Simulation summary

MoVS4 (P-6m2); MS2; net magnetic moment μ: 0.15 μB per atom
GeReS2Se2 (P3m1, No. 156); rev-vdW-DF2; net magnetic moment μ: 0.12 μB per atom
MgMnO2 (C2/m, No. 12); DFT (LDA); net magnetic moment μ: 0.00 μB per atom
BiRuAl2O6 (R3); DFT-PBE; net magnetic moment μ: 0.10 μB per atom
CuV2N2O10 (P21/c, No. 14); DFT (r2SCAN); net magnetic moment μ: 0.00 μB per atom
TiReSSe3 (P3m1), on the lattice of NbReSSe3; PBE+D3(BJ); net magnetic moment μ: 0.05 μB per atom
Mg3CuCl8, two-dimensional crystal, under an in-plane biaxial strain of -0.8%; DFT-PBEsol; net magnetic moment μ: 0.08 μB per atom
KErH2 (P-3m1, No. 164); DFT-PBE; net magnetic moment μ: 0.57 μB per atom
Fe9PtNi2 (P4/mmm, No. 123), at 15 gigapascals; DFT-PBEsol; net magnetic moment μ: 1.99 μB per atom
MnCoPdNi (Pmm2, No. 25), (001) biaxial strain, ε = +1.5%; DFT-PBEsol; net magnetic moment μ: 1.56 μB per atom
MnCo2Ge (Fm-3m, No. 225), lattice parameters set to MnCo2Si values; DFT (LDA); net magnetic moment μ: 1.25 μB per atom; vs experiment: unstrained MnCo2Ge (Fm-3m): saturation moment per atom 1.28 μB
Fe2Co3PdNi2 (Pmm2, No. 25), shear strain of +2.4% between the [001] and [010] directions; DFT-PBE; net magnetic moment μ: 1.51 μB per atom
NiFe (Pm-3m); DFT-PBE; net magnetic moment μ: 1.76 μB per atom; vs experiment: Fe0.5Ni0.5 (alloy, Fm-3m): saturation moment per atom 1.65 μB (magnetisation)
LaPtMnGe2 (P4/nmm, No. 129); DFT-PBE; net magnetic moment μ: 0.00 μB per atom
Ba2GaVO6 (Fm-3m, No. 225); PBE+U; net magnetic moment μ: 0.00 μB per atom
LiVSe2 (R-3m); DFT-PBE; net magnetic moment μ: 0.50 μB per atom